Computed values

| Crystal | Symmetry | System | Functional | Remark | net magnetic moment μ [μB/atom] | lab value |
|---|---|---|---|---|---|---|
| MnCaSe2 | R-3m | - | optPBE-vdW | not the ground state | 1.25 | - |
| Ru3Cu2Ag | P3m1 | - | MGGAC | - | 0.34 | - |
| BaSrLaRuO6 | R3 | +3% uniaxial strain along [11-20], other dimensions held | HSE06 | not the ground state | 0.30 | - |
| Mn2FeGe | P4/mmm | - | PBEsol | - | 1.45 | - |
| V2Fe3Al | P4/mmm | - | r²SCAN+rVV10 | - | 0.17 | - |
| Ca2FeO3 | P-3m1 | - | PBEsol+SOC | - | 0.67 | - |
| Mn3Co | Pmmm | - | PBEsol | doubtful | 0.10 | - |
| CoAg2Cu | P4/mmm | - | PBEsol | - | 0.43 | - |
| Ni2Co3Pd | P-6m2 | -0.5% biaxial strain in the (11-20) plane | r2SCAN | - | 1.25 | - |
| MnGa | Cmcm | +2.4% shear strain between [100] and [010] | r²SCAN+rVV10 | - | 1.66 | - |
| ScSbNi2O6 | R3 | -1.5% biaxial strain in the (11-20) plane | r²SCAN+rVV10 | not the ground state | 0.40 | - |
| Ba2SrRuSe6 | I4/m | - | PBEsol | - | 0.07 | - |
| ZrMoS3Te | P3m1 | - | rVV10 | doubtful: two programs disagree under rVV10 | 0.11 | - |
| CaMnSn | P4/nmm | - | M06-SX | - | 0.00 | - |
| SrEuPt2Ge6 | Amm2 | - | HISS | - | 0.70 | - |
| Mn2FeAl3 | P4/mmm | +4.5% shear strain between [001] and [110] | optB86b-vdW | - | 0.69 | - |
| Li2CoSnO4 | P2/m | - | HSE06 | - | 0.38 | - |
| Na2MnO2 | P-3m1 | - | PBEsol+SOC | - | 0.83 | - |
| Mn8C3N | C2/m | - | r²SCAN+rVV10 | - | 1.75 | - |
| quaternary Heusler MnCoNiSn | F-43m | -1% biaxial strain in the (001) plane | LDA | - | 1.16 | unstrained MnCoNiSn (F-43m): saturation moment per atom 1.2 μB (5 K, magnetisation isotherm to 50 kOe) |
| NaFe2BiO6 | R3 | - | OFR2 | - | 0.72 | - |
| FeAl | Imma | at 4 GPa | AM05 | - | 0.73 | - |
| PtNi5 | P-6m2 | - | r2SCAN | - | 0.68 | - |
| oxygen | P42/mnm | at 3 GPa | LDA | - | 0.96 | - |
| Li2MoOF5 | Cm | - | HSE06 | - | 0.11 | - |
| InFeF6 | P-1 | -1.5% uniaxial strain along [11-20], other dimensions held | HSE06 | - | 0.00 | - |
| Mn8CN | Fm-3m | - | PBEsol | doubtful | 0.16 | - |
| ZrNi2In | Fm-3m | on the lattice of TiNi2In | TM | - | 0.00 | - |
| PbSc2RuO6 | R3 | +1% biaxial strain in the (0001) plane | LDA | - | 0.20 | - |
| LaY5Mo2O12 | P1 | - | WC | - | 0.30 | - |
| Rh2Co3Ni | C2/m | +1% uniaxial strain along [001] | HSE06 | - | 1.55 | - |
| TiCrNiAl | F-43m | - | OFR2 | - | 1.23 | - |